First-principles data

Zr₂Fe₅B₄ [Fmmm] | r2SCAN meta-GGA | C44: 144 GPa | C55: 88.9 GPa | C66: 102 GPa
Sr₂N₂S [C2/c] | r2SCAN meta-GGA | C11: 92.1 GPa | C12: 41.4 GPa | C13: 37.0 GPa | C22: 86.4 GPa | C23: 29.2 GPa | C33: 100 GPa
Cu₅Au [Cm] | r2SCAN meta-GGA | C11: 219 GPa | C12: 127 GPa | C13: 124 GPa | C22: 221 GPa | C23: 145 GPa | C33: 193 GPa
Zr₅MoZn₄ [P4/mmm] | r2SCAN meta-GGA | C11: 172 GPa | C12: 97.5 GPa | C13: 94.1 GPa | C33: 148 GPa | C44: 51.7 GPa | C66: 68.7 GPa
AlB2-type CrB₂ [P6/mmm] | r2SCAN meta-GGA | C11: 618 GPa | C12: 90.9 GPa | C13: 68.6 GPa | C33: 402 GPa | C44: 147 GPa; vs lab value: C11 583.7 GPa (single crystal, 300 K, rectangular parallelepiped resonance), C12 117.3 GPa (single crystal, 300 K, rectangular parallelepiped resonance), C13 119.7 GPa (single crystal, 300 K, rectangular parallelepiped resonance), C33 343.3 GPa (single crystal, 300 K, rectangular parallelepiped resonance), C44 143.1 GPa (single crystal, 300 K, rectangular parallelepiped resonance)
LuAuSn [F-43m] | r2SCAN meta-GGA | C11: 149 GPa | C12: 69.1 GPa | C44: 57.5 GPa
CrSiTe₃ [R3̄] | r²SCAN+rVV10 | C11: 103 GPa | C12: 24.0 GPa | C13: 11.9 GPa | C33: 28.6 GPa | C44: 9.4 GPa | C14: -0.1 GPa
Ta3Se4 [C2/m] | r2SCAN meta-GGA | C46: 15.1 GPa
Ba₆SbS₄ [Cmcm] | r²SCAN+rVV10 | C44: 15.7 GPa | C55: 21.6 GPa | C66: 30.7 GPa
scheelite-type BaMoO₄ | r2SCAN meta-GGA | C16: -11.5 GPa
Sr₂Fe(PO₄)₃ [C2/c] | r²SCAN+U | C44: 49.5 GPa | C55: 41.9 GPa | C66: 24.8 GPa | C15: 16.9 GPa | C25: 14.1 GPa | C35: 12.8 GPa
PdAu4 [C2/m] | r2SCAN meta-GGA (remark: elastically unstable) | C46: -27.7 GPa
BaHfP₂ [R3̄m] | r2SCAN meta-GGA | C11: 131 GPa | C12: 36.3 GPa | C13: 51.8 GPa | C33: 157 GPa | C44: 61.7 GPa | C14: 22.4 GPa
SrBiO₂F [P2₁/m] | r2SCAN meta-GGA | C46: -9.1 GPa
Zr₁₅VO₃₂ [P1] | r²SCAN+U | C45: -2.6 GPa | C46: 6.0 GPa | C56: -4.8 GPa
Ti₃Co₅ [Cmmm] | r2SCAN meta-GGA | C44: 70.6 GPa | C55: 92.1 GPa | C66: 94.3 GPa